When BiFe2O8Sb in Immm, No. 71 is calculated with HSE (remark: without LO-TO splitting), the highest zone-center phonon frequency is 743 cm⁻¹.
We ran r²SCAN on europium disilicide in I4/mmm, No. 139 and found that its formation energy is -0.1 eV per atom.
As measured, unstrained BAs (F-43m) has a volume of 13.63 Å³/atom (diffraction). When cubic boron arsenide (under uniaxial strain of -3% in the [001] direction) is calculated with HSE, the volume is 13 Å³ per atom.
When Cs4RbAgO2Te in P4/mmm is calculated with r²SCAN, the formation energy is -1.1 eV per atom.
We ran r²SCAN on C3Hf2Nb in P-3m1, No. 164 and found that its lattice constant a is 3.240 Å, its lattice constant c is 7.943 Å, its density is 11.17 g/cm³ and its mean distance to the nearest neighbour is 2.283 Å.
When Co4CuLu5 in P4/mmm, No. 123 is calculated with r²SCAN, the formation energy is -0.2 eV per atom.
When AlO4W in C2/m, No. 12 is calculated with HSE (remark: without LO-TO splitting), the highest zone-center phonon frequency is 909 cm⁻¹.
When AgCu4Li5 in Cmmm, No. 65 is calculated with r²SCAN, the lowest optical phonon at the zone centre (negative if imaginary) is 56.75 cm⁻¹.
When Al4InN2Sb3 in R3m, No. 160 is calculated with HSEsol, the calculated band gap is 0.0 eV.
When BrClIY in C2, No. 5 is calculated with HISS (remark: doubtful: it includes the strain energy of another functional's geometry), the energy of mixing from YClBr2 and YClI2 in the C2/m structure is 1.257 meV/atom.
When CuLuO2 in R-3m, No. 166 is calculated with r²SCAN (remark: without LO-TO splitting), the highest zone-center phonon frequency is 691 cm⁻¹.
When Au2GaY2 in Cmmm, No. 65 is calculated with r²SCAN (remark: without LO-TO splitting), the highest zone-center phonon frequency is 173 cm⁻¹.
We ran LDA on HfPtSr in P4/nmm, No. 129 and found that its density of states within about 0.2 eV of the Fermi level is 0.858 states/eV per atom.
When CsGaTe2 in C2/c, No. 15 is calculated with WC (remark: doubtful: it includes the strain energy of another functional's geometry), the formation energy is -0.7 eV per atom.
We ran rVV10 on Al2PtSr in R-3m, No. 166 (remark: doubtful: it includes the strain energy of another functional's geometry) and found that its formation energy is -0.7 eV per atom.
When GaInN5Sc3 in Imm2, No. 44 is calculated with SevenNet-0+D3(BJ) (machine-learned potential), the volume is 11 Å³ per atom.
When FeAuF6 in R-3 (-1.6% biaxial strain in the (10-10) plane) is calculated with BLYP, the net magnetic moment is 0.4 μB per atom.
We ran AM05 on NaTlFe2S4 in Cm (remark: not the ground state; doubtful) and found that its calculated band gap is 0.0 eV.
We ran GGA-PBEsol on As2CdRb2Zn in P-6m2, No. 187 (remark: without LO-TO splitting) and found that its highest zone-center phonon frequency is 218 cm⁻¹.
We ran r²SCAN on B2Ba3O12Ti3 in P-62m, No. 189 (biaxial ε_∥ = -0.8%, (0001) plane) and found that its strain normal to the (0001) plane is 0.637 %.
When HfNi2P2 in P-3m1, No. 164 is calculated with MACE-MPA-0 (machine-learned potential) (remark: without LO-TO splitting), the highest zone-center phonon frequency is 331 cm⁻¹.
When CsLiPtF6 in P312 is calculated with GGA-PBEsol, the lowest optical phonon at the zone centre (negative if imaginary) is 45.84 cm⁻¹.
In experiments on unstrained ZnSe (F-43m), the volume is 22.55 Å³/atom (diffraction). When B1 zinc selenide (biaxial ε_∥ = +3%, (001) plane) is calculated with TPSS, the volume is 19 Å³ per atom.
We ran PET-OMat-S (machine-learned potential) on CoPt3Al4 in R3 (at 3 GPa) (remark: without LO-TO splitting) and found that its highest zone-center phonon frequency is 371 cm⁻¹.
Experiment gives unstrained SiO2 (quartz, P3121) a band gap of 9.0 eV (approximate). When α-quartz silica in P3221, No. 154 (biaxial ε_∥ = -2%, (0001) plane) is calculated with HSE, the calculated band gap is 7.9 eV.
When BaCaOSe in P63mc is calculated with GGA-PBEsol, the lowest optical phonon at the zone centre (negative if imaginary) is 49.26 cm⁻¹, the mean electronic relative permittivity is 4.304, the long-wavelength refractive index (mean over directions) is 2.075 and the birefringence (extraordinary less ordinary index) is -0.017.
We ran r²SCAN on TaNbInC in P-3m1 and found that its resistivity from phonons at 300 K (in the basal plane) is 20.03 μΩ cm, its resistivity from phonons at 300 K (along c) is 47.51 μΩ cm, its electron-phonon coupling constant λ is 0.423 and its electrons' mean free path at 300 K is 6.444 nm.
When GeO8Sn2Zr in I-4, No. 82 is calculated with HSE, the volume is 11 Å³ per atom.
When BaPdGa in P4/nmm is calculated with GGA-PBEsol (remark: without LO-TO splitting), the highest zone-center phonon frequency is 183 cm⁻¹.
We ran SCAN on Pt4S3Se2Te3 in P3m1 (remark: doubtful) and found that its density of states within about 0.4 eV of the Fermi level is 0.431 states/eV per atom.
When rhombohedral potassium niobate in R3m, No. 160 (biaxial ε_∥ = +0.8%, (11-20) plane) is calculated with r²SCAN, the energy relative to the unstrained cell is 1.056 meV/atom and the mean in-plane stress, positive in tension is 1.917 GPa.
When Cd2S2Se2Sn in Fmm2, No. 42 is calculated with PET-OMat-S (machine-learned potential), the formation energy is -0.5 eV per atom.